First-principles data

Within DFT (PBEsol), CeAgGe (space group P6_3mc) is found to have a unit cell dimension a of 4.497 angstrom, a lattice parameter c of 7.387 angstrom, a density ρ of 8.231 g/cm³, an average nearest-neighbor distance of 2.773 angstrom and a shortest interatomic distance of 2.615 angstrom. In the lab, it shows a = 4.544, c = 7.711 Å (diffraction).

Substitutional Pb on the In site in In2S2Se (space group C2/c) (1-in-12 replacement) was studied in DFT (LDA) (remark: doubtful: it includes the strain energy of another functional's geometry), where its energy of substitution equals 1.23 eV.

Within v2-sregTM, the (1 1 0) face of Pd4P (space group I4_1/a) (film thickness 5.4 Å) is found to have a computed bandgap of 0.00 eV.

Within DFT (r2SCAN), substitutional Ti on the Sc site in ScCo (space group Pm-3m) (1-in-16 replacement) (remark: doubtful: the moment doesn't fit the electron count, so bands are partly filled on this k-mesh) is found to have a total spin moment ms of the cell of 4.111 μB and a maximum local spin moment of 1.071 μB.

Substitutional Cl on the I site (next to 1 Ge) in K2HgGeI6 (space group R3) (1-in-24 replacement) was studied in hybrid DFT (HSE06), where its computed widest gap in the density of states around EF equals 2.873 eV and its computed highest occupied to lowest unoccupied eigenvalue gap equals 2.873 eV.

Substitutional Hg on the Ga site in ordered In0.75Ga0.25P0.75As0.25 (space group Amm2) (1-in-4 replacement) was studied in hybrid DFT (HSE06), where its computed widest gap in the density of states around EF equals 0.875 eV and its computed highest occupied to lowest unoccupied eigenvalue gap equals 0.000 eV.

Within rVV10, a sheet of TiZrTaSe6 (space group R3) (1 layer) is found to have a work function φ of 5.18 eV.

The (1 0 0) face of MgSbSe2I (space group C2/m) (film thickness 19.8 Å) was studied in hybrid DFT (HSE06), where its surface energy per unit area equals 0.14 J/m².

The (010) surface of Ga3P2As (space group Cc) (17.5 Å film) was studied in TASK, where its IP equals 5.42 eV.

Within AM05, Sr2PdAg3Zn4 (space group P-4m2) is found to have an E_f of -0.23 eV per atom.

RbIn5S8 (space group C2/m) was studied in DFT (r2SCAN), where its unit cell dimension a equals 19.12 angstrom, its lattice constant b equals 3.884 angstrom and its lattice parameter c equals 9.346 angstrom. In experiments on it, a = 18.953, b = 3.846, c = 9.208 Å (cell quoted from ICSD 40877, on the paper's own axes).

Substitutional Ni on the Zn site (site 3 of 3) in MgLa2Zn4Si3 (space group P-4m2) (6.25% Ni substitution) was studied in DFT (PBEsol), where its density of states within about 0.4 eV of the Fermi energy equals 0.298 states/eV per atom.

A (100) film of CaNiPN (about 7 Å thick (on the ordered crystal's own axes), with Cd for the outermost Ca) was studied in hybrid DFT (HSE06), where its work function φ equals 4.32 eV.

Within hybrid DFT (HSE06), the (11-20) face of VPd2Au (space group R3m) (film thickness 6.9 Å) is found to have a computed bandgap of 0.00 eV.

Substitutional Al on the Si site in Ti3Si (space group Cmcm) (1-in-8 replacement) was studied in hybrid DFT (HSE06), where its density of states within about 0.4 eV of the Fermi energy equals 0.589 states/eV per atom.

A neutral Sn vacancy (site 2 of 2) in TiSn2PtSe8 (space group P1) (24 atoms per supercell) was studied in rVV10, where its density of states within about 0.4 eV of the Fermi energy equals 0.292 states/eV per atom.

Neutral N in an interstitial position in Nb3W3Mo2 (space group Immm) (pure-element reservoirs, 32-atom supercell) was studied in DFT (PBEsol), where its E_form equals -0.40 eV.

Within hybrid DFT (HSE06), the (0 1 0) face of MgPd6Zn5 (space group Cmmm) (film thickness 6.1 Å) is found to have a work function φ of 4.37 eV.

Within DFT (PBEsol), Ni substituting for Pd in ErPdCu4 (space group F-43m) (1 in 4) is found to have a unit cell dimension a of 6.933 angstrom, an average nearest-neighbor distance at the 16-coordinate dopant site of 2.887 angstrom and an atomic volume change ΔΩ/Ω0 of -0.893 %.

Within DFT (PBEsol), ordered Cs0.5K0.5TlSe2 (space group I422) (remark: doubtful) is found to have an εs of 12.5.

C substituting for O in Ba4In2O (space group P21/m) (1 in 4) was studied in hybrid DFT (HSE06), where its density of states within about 0.4 eV of the Fermi energy equals 0.623 states/eV per atom.

Within HSEsol, MgSc4Al5 (space group P4/mmm) is found to have a density of states within about 0.2 eV of the Fermi energy of 0.414 states/eV per atom.

Within DFT (PBEsol), Ba2BiI (space group R-3m) is found to have a ΘD (elastic) of 135.8 K.

TaSn2S6 (space group C2/m) was studied in rVV10, where its V/N equals 23.0 Å^3/atom.

Ag8In2Sn (space group C2/m) was studied in r2SCAN+D3(BJ), where its density of states within about 0.4 eV of the Fermi energy equals 0.261 states/eV per atom.

Within r2SCAN+D3(BJ), ZrSe2 (space group P-6m2) is found to have an E_f of -1.49 eV per atom.

SrCaPd2Ga4Si2 (space group C2) was studied in AM05, where its density of states within about 0.4 eV of the Fermi energy equals 0.330 states/eV per atom.

A neutral native Hf interstitial in Ba3Hf2VO9 (space group P-3m1) (30 atoms per supercell) was studied in SOGGA, where its spin polarization around the Fermi energy equals 63.69 %, its total spin moment ms of the cell equals 3.978 μB and its maximum local spin moment equals 1.809 μB.

Within hybrid DFT (HSE06), a (110)-oriented film of Sc2NiAl (with a thickness of about 9 Å) (remark: doubtful: this k-mesh is coarse for a metal) is found to have a work function φ of 3.70 eV.

Within hybrid DFT (HSE06), substitutional Nb on the Sc site in rock-salt ScSe (space group Fm-3m) (1-in-16 replacement) is found to have a density of states within about 0.4 eV of the Fermi energy of 0.470 states/eV per atom.

The (11-20) face of Y2SiSe (space group R-3m) (film thickness 8.1 Å) was studied in hybrid DFT (HSE06), where its density of states within about 0.2 eV of the Fermi energy equals 0.157 states/eV per atom.

Within hybrid DFT (HSE06), a free-standing 2D crystal of InSiTeS2 is found to have a computed bandgap of 2.31 eV.